Calculations on Ag<sub>2</sub>InGaO<sub>4</sub> in #164 with HSE06 yield a calculated band gap of 1.76 eV.

With PBE0, we obtain for Mg2MnO6W in No. 146 a calculated band gap of 4.14 eV.

Calculations on CuBe<sub>2</sub>AlTe<sub>4</sub> in #121 with HSE06 yield a calculated band gap of 2.33 eV.

With HSE06, we obtain for Ag<sub>3</sub>AsS<sub>4</sub> in #31 a calculated band gap of 1.65 eV.

With evGW0, we obtain for KLiZnO2 in C2/m a calculated band gap of 5.19 eV.

With r2SCAN, we obtain for Ag<sub>2</sub>HgGeTe<sub>4</sub> in #82 a calculated band gap of 0.07 eV.

Calculations on CaFe2O4-type BaLa<sub>2</sub>O<sub>4</sub> with HSE06 yield a calculated band gap of 4.51 eV.

With r2SCAN, we obtain for Mg15Hf48AuN16 in Fmm2 a calculated band gap of 0.00 eV.

With HSE06, we obtain for BaAl<sub>2</sub>O(BO<sub>3</sub>)<sub>2</sub> in #155 a calculated band gap of 6.39 eV. Experimentally, BaAl2O(BO3)2 (R32) has an optical gap of 6.19 eV.

Calculations on Gd<sub>2</sub>AgO<sub>4</sub> in #64 with r2SCAN yield a calculated band gap of 0.16 eV.

Calculations on Li<sub>2</sub>ZrTeO<sub>6</sub> in #146 with HSE06 yield a calculated band gap of 4.86 eV. In the lab, it shows a band gap of 4.06 eV.

With HSE06, we obtain for Pb<sub>4</sub>TiO<sub>6</sub> in #9 a calculated band gap of 3.31 eV.